Computed values

Mn₃Co₃Al₂N₂ in Pmmm, no. 47
functional: MACE-MPA-0 (machine-learned potential)
lowest q = 0 optical phonon frequency ν_opt (minus sign if imaginary): 102.5 1/cm

Ag3Sb in Pmm2
functional: DFT-PBEsol
DOS within ~0.2 eV of EF: 0.282 states/eV per atom
mean Fermi velocity ⟨vF⟩: 9.551 10⁵ m/s

HfZr₂TiN₄ in Pmm2, no. 25, (001)-plane biaxial strain: -2%
functional: DFT (r2SCAN)
cell parameter a: 3.058 Å
lattice parameter b: 5.276 Å
lattice parameter c: 5.457 Å
theoretical density: 8.768 g/cm^3
mean NN distance: 2.199 Å
shortest bond length from N to its first coordination sphere: 2.169 Å

CaFCl in P6₃/mmc, no. 194
functional: PBE+D3(BJ)
V/N: 18.2 Å³ per atom
experiment: CaFCl (P4/nmm): volume 17.23 Å³/atom (diffraction)

VMoN₂ in P4/mmm, no. 123, P = 6 GPa
functional: revTPSS
DOS within ~0.2 eV of EF: 0.733 states/eV per atom
spin polarization P close to the Fermi level: 13.94 %

Ti7TaSiC3 in Cm
functional: DFT-PBE
formation enthalpy: -0.44 eV atom⁻¹

Sc₂F₃Br₃ in R3, no. 146
functional: PBE+D3(BJ)
Hill shear modulus: 7.94 GPa
modulus of elasticity (Hill average): 21.22 GPa
elastic tensor component C11: 74.05 GPa
elastic tensor component C12: 34.62 GPa
elastic tensor component C13: 4.36 GPa

Co₈Si₃Ge in Pm, no. 6, -2% [010] uniaxial strain
functional: DFT-PBEsol
calculated Eg: 0.00 eV